DFT results

Li2CaI4 (C2/m), (010) surface, 11.4 Å film by HSE => calculated smallest direct gap 4.367 eV
(010) orthorhombic CdCa2As2 surface (Cmc21), 16.2 Å film by HSEsol => calculated smallest direct gap 1.199 eV; vs measured: bulk CdCa2As2 (Cmc21): band gap 1.0 eV (UV/vis absorption)
monoclinic GaIn3Se2S2 (Pm), two-dimensional crystal, 1 layer by HSE06@PBE => calculated smallest direct gap 2.501 eV
BaZnP, (010) film, about 12 Å thick (on the ordered crystal's own axes), with Cd for the outermost Zn by HSE => calculated smallest direct gap 0.780 eV
orthorhombic barium chromate(VI) (Cmcm), (001) surface, 4.0 Å film by HSE => calculated smallest direct gap 4.408 eV; vs measured: bulk BaCrO4 (Pnma): band gap 2.63 eV
(11-20) rhombohedral SnCdAsSb surface (R3m), 4.4 Å film by MS-PBEl => calculated smallest direct gap 1.068 eV
tetragonal ZrMgN2 (I41/amd) by LDA => calculated smallest direct gap 0.493 eV
(100) orthorhombic Sr3SiCl2 surface (Immm), 12.2 Å film by HSE => calculated smallest direct gap 0.577 eV
(100) tetragonal Zn3MgO4 surface (I4/mmm), 8.5 Å film by HISS => calculated smallest direct gap 4.125 eV; vs measured: Zn3MgO4 (alloy, P63mc): band gap 3.83 eV (film, optical absorption)
monoclinic GaIn3Te2Se2 (Pm) by HSE12 (remark: doubtful: the result may owe much to the strain of another method's geometry) => calculated smallest direct gap 1.285 eV
(11-20) trigonal TaHfSi2C4 surface (P3m1), 6.5 Å film by HSE => calculated smallest direct gap 1.295 eV
(11-20) rhombohedral zinc(II) selenide surface (R3m), 8.0 Å film by HSEsol => calculated smallest direct gap 3.078 eV; vs measured: bulk ZnSe (cubic, F-43m): band gap 2.6 eV
rhombohedral ThOI2 (R3m), two-dimensional crystal, 1 layer by HSE12 => calculated smallest direct gap 2.865 eV
rhombohedral YLi2RbCl6 (R-3) by rev-vdW-DF2 => calculated smallest direct gap 5.235 eV
Zr3N4 (R-3m), (11-20) surface, 3.4 Å film by HSE => calculated smallest direct gap 2.239 eV; vs measured: bulk Zr3N4 (cubic Th3P4 type, I-43d): band gap 1.6 eV (direct; spectroscopy combined with theory, soft X-ray spectroscopy)
(11-20) rhombohedral GaCdAsS surface (R3m), 16.2 Å film by MS-B86bl => calculated smallest direct gap 1.352 eV
monoclinic Sb6S2Te7 (C2/m) by HSE12 => calculated smallest direct gap 0.658 eV, hole mass (harmonic mean over directions) 0.549 m_e
Ca2HgSn (Fm-3m), (110) surface, 10.7 Å film by HSE => calculated smallest direct gap 0.428 eV
(010) monoclinic HgCdBeTe3 surface (Cm), 10.9 Å film by HISS+SOC => calculated smallest direct gap 2.190 eV
RhTiAs, (110) slab, about 8 Å thick (on the ordered crystal's own axes), with Sb for the outermost As by HSE03 => calculated smallest direct gap 0.263 eV
(001) orthorhombic SnPb2S3 surface (Immm), 18.6 Å film by TASK => calculated smallest direct gap 0.615 eV
(010) monoclinic K2HOBr surface (P21/m), 6.3 Å film by r²SCAN => calculated smallest direct gap 3.683 eV
(110) tetragonal tantalum mononitride surface (I41md), 5.1 Å film by r²SCAN => calculated smallest direct gap 0.660 eV
(001) orthorhombic CaLiSb surface (Pnma), 4.1 Å film by HSE => calculated smallest direct gap 1.719 eV
rhombohedral LuLiTe2 (R-3m) by r²SCAN => calculated smallest direct gap 2.687 eV
(11-20) rhombohedral Mg4SeTe3 surface (R3m), 6.7 Å film by HSE => calculated smallest direct gap 3.164 eV
(100) tetragonal MgCs2Br4 surface (I4/mmm), 5.4 Å film by HSE => calculated smallest direct gap 5.176 eV
(001) cubic NbSeI surface (F-43m), 10.7 Å film by HSE03+SOC => calculated smallest direct gap 0.954 eV
(001) cubic BiAuAs surface (P213), 6.6 Å film by HSE => calculated smallest direct gap 0.384 eV
orthorhombic Ag2GeS2Se (Cmc21) by HSE => calculated smallest direct gap 1.507 eV
Cd4MgSe5, (010) slab, about 9 Å thick ({110} on the underlying cubic axes), with Te for the outermost Se by HSE => calculated smallest direct gap 2.247 eV
(010) orthorhombic CdPb2SeTe2 surface (Imm2), 6.2 Å film by HSE => calculated smallest direct gap 1.185 eV